First-principles data

With r2SCAN+rVV10, we obtain for hexagonal ZrTiTe2 (P-6m2) a magnetic moment of 0.0 μ_B/atom.

Calculations on orthorhombic Y3GaS6 (Cmc21) with hybrid DFT (HSE06) yield a computed E_gap of 3.1 eV. Measurements on it find a band gap of 2.88 eV (powder, optical absorption edge).